Computed values

triclinic Pd₅Au₂O₈ (space group P1̄, No. 2) by DFT (r2SCAN) → volume 13.2 Å³/atom
rhombohedral LaAuO (space group R3̄m, No. 166) by optB86b-vdW → volume 21.0 Å³/atom
orthorhombic LaAsF (space group Cmce, No. 64) by DFT (r2SCAN) → volume 21.8 Å³/atom
tetragonal CaDy₃Ni₆P₆O₂ (space group P4mm, No. 99) by DFT-LDA → volume 13.6 Å³/atom
LiNi6O7 (space group R-3) by r²SCAN+U → volume 8.9 Å³/atom
cubic In₃SnSe₄ (space group Pm3̄m, No. 221) by DFT (r2SCAN) → volume 25.7 Å³/atom
CsGaSn24Ge4Sb4 (space group F-43m) by hybrid DFT (HSE06) → volume 36.9 Å³/atom
orthorhombic CaMg₂Rh (space group Pnma, No. 62) by DFT (r2SCAN) → volume 21.8 Å³/atom
rock-salt CaTe (space group Fm-3m) by DFT (r2SCAN) → volume 32.5 Å³/atom; vs measured: volume 31.93 Å³/atom (diffraction)
tetragonal LiBaBiTe (space group P4/nmm, No. 129) by r²SCAN+rVV10 → volume 31.8 Å³/atom
InGaSe3 (space group R3m) by r²SCAN+rVV10 → volume 25.2 Å³/atom
ReTc2Si (space group P4/mmm) by DFT (r2SCAN) → volume 13.6 Å³/atom
Pt6SbS11 (space group P2/m) by DFT (r2SCAN) → volume 21.1 Å³/atom
cinnabar-type HgSe by DFT (r2SCAN) → volume 27.8 Å³/atom; vs measured: HgSe (F-43m): volume 27.98 Å³/atom (diffraction)
HfRh3B (space group Pm-3m) by DFT (r2SCAN) → volume 13.8 Å³/atom
BePdO2 (space group P42/mmc) by DFT (r2SCAN) → volume 9.5 Å³/atom
orthorhombic MgBeS₂ (space group Pca2₁, No. 29) by DFT (r2SCAN) → volume 18.2 Å³/atom
trigonal Li₂VHO₂ (space group P3̄m1, No. 164) by DFT (r2SCAN) → volume 8.6 Å³/atom
KH (space group P63/mmc) by DFT (r2SCAN) → volume 22.6 Å³/atom; vs measured: KH (Fm-3m): volume 23.15 Å³/atom (diffraction)
orthorhombic LaSc₂O₄ (space group Cmcm, No. 63) by DFT (r2SCAN) → volume 12.7 Å³/atom
La2RuN3 (space group C2/c) by r²SCAN+rVV10 → volume 15.2 Å³/atom
orthorhombic NdCuO₃ (space group Pnma, No. 62) by r²SCAN+U → volume 12.3 Å³/atom
cubic HgAl₂O₄ (space group Fd3̄m, No. 227) by DFT (r2SCAN) → volume 10.8 Å³/atom
rhombohedral Sc₂SeS (space group R3m, No. 160) by DFT (r2SCAN) → volume 19.0 Å³/atom
rhombohedral Ge₂TeI₂ (space group R3̄m, No. 166) by r²SCAN+D4 → volume 32.2 Å³/atom
orthorhombic Ge₃Te₂Se₆ (space group Cccm, No. 66) by r²SCAN+rVV10 → volume 30.9 Å³/atom
tetragonal BeAu₂SiSe₄ (space group I4̄, No. 82) by DFT (r2SCAN) → volume 22.0 Å³/atom
orthorhombic LiInSb₄ (space group F222, No. 22) by r²SCAN+rVV10 → volume 30.7 Å³/atom
cubic Sc₃HfN₃ (space group I4̄3m, No. 217) by DFT (r2SCAN) → volume 13.2 Å³/atom
AgZn2InS4 (space group I-42m) by DFT (r2SCAN) → volume 21.9 Å³/atom
LiSeH (space group P-3m1) by r²SCAN+rVV10 → volume 19.7 Å³/atom
tetragonal Fe₂GeS₄ (space group I4̄, No. 82) by DFT (r2SCAN) → volume 20.6 Å³/atom